First-principles data

HSE run on BiNbO4 (P-1) finished: average volume per atom = 13.8 Å³/atom; vs experiment: volume 13.55 Å³/atom (diffraction)